Computed values

Calculations on AgPdO2 [Pmmm, #47] (-1% (001) biaxial strain) with LAK yield a calculated bandgap of 0.00 eV.
With HSE12+SOC, we obtain for Cu2CaGeSi [I4mm, #107] a calculated bandgap of 0.00 eV.
Calculations on CdRhIrTi [F-43m, #216] with HSE12 yield a calculated bandgap of 0.00 eV.
With vdW-DF2, we obtain for Zn4ScCa [Pmmm, #47] (+1% (001) biaxial strain) a calculated bandgap of 0.00 eV.
Calculations on Mg4Te3S [P-43m] with HSE06 yield a calculated bandgap of 2.84 eV.
Calculations on SeP2O6F2 [P-3, #147] with PBEsol+D3(BJ) yield a calculated bandgap of 3.87 eV.
With r2SCAN, we obtain for Ag4Cd2Si2SeS7 [Pm] a calculated bandgap of 1.34 eV.
With r2SCAN+SOC, we obtain for In [I4/mmm] a calculated bandgap of 0.00 eV. In the lab, In (I4/mmm) shows a band gap of 0 eV (a metal, no gap).